First-principles data

## NbHfAlO6 (P42nm), neutral niobium on the hafnium site, calculated in a cell of 36 atoms
DFT (LDA) results
cell spin magnetic moment: 1 μB
maximum atom-resolved spin moment: 0.414 μB

## K2CoF6 (Fm-3m)
DFT-PBEsol results
remark: doubtful
volume per atom: 14.5 A^3/atom

## Sn2TeS6 (P-31m), 2D sheet, N = 2 layers
rVV10 results
cleavage energy E_cl: 0.36 J/m²

## Zn3Pd2Ti (P4mm)
DFT-r2SCAN results
a: 3.181 Å
unit-cell edge length c: 8.605 Å

## Mo2VTiO10 (P4)
PBE0 results
remark: doubtful
theoretical max. energy gap near E_F: 3.366 eV

## CdCu2GeSSe3(010) (Cm), t_film = 4.0 Å
DFT-r2SCAN results
theoretical band gap: 1.81 eV

## MnCrVSi(110) (F-43m), t_film = 4.0 Å
DFT-r2SCAN results
remark: doubtful
work function: 4.53 eV

## PtMg2(101) (I4/mcm), t_film = 6.3 Å
DFT-r2SCAN results
γ_surf: 1.21 J/m²

## AuPd4Ba2Sb3 (P-4m2), neutral palladium-site vacancy (site 2 of 3), calculated in a cell of 30 atoms
vdW-DF2 results
DOS near E_F (about ±0.4 eV): 0.517 states/eV per atom

## cesium hexabromouranate(IV) (Cs2UBr6) (Fm-3m), uranium-site gadolinium, site fraction 1/4
DFT-r2SCAN results
theoretical HOMO-LUMO energy gap ΔE_HL: 0.000 eV

## Nb3S4 (P63/m), niobium-site antimony, site fraction 1/12
DFT-HSE06 results
substitution energy: 4.37 eV

## Ga2InAs3 (P-4m2)
DD-RSH-CAM results
theoretical max. energy gap near E_F: 0.852 eV
theoretical HOMO-LUMO energy gap ΔE_HL: 0.852 eV

## TlLiCl4 (C2/m), 2D sheet, N = 2 layers
r2SCAN+D3(BJ) results
E_vac − E_VBM: 8.42 eV

## 4H hexagonal silver
DFT-r2SCAN results
volume per atom: 17.3 A^3/atom
measured: volume = 18.04 Å³/atom (diffraction)

## MoSc2CaO6 (R3), oxygen-site nitrogen (4-fold site), site fraction 1/24
DFT-PBEsol results
substitution energy: 2.95 eV

## full-Heusler SnNi2Ti(110), t_film = 6.4 Å
DFT-HSE06 results
DOS near E_F (about ±0.2 eV): 0.549 states/eV per atom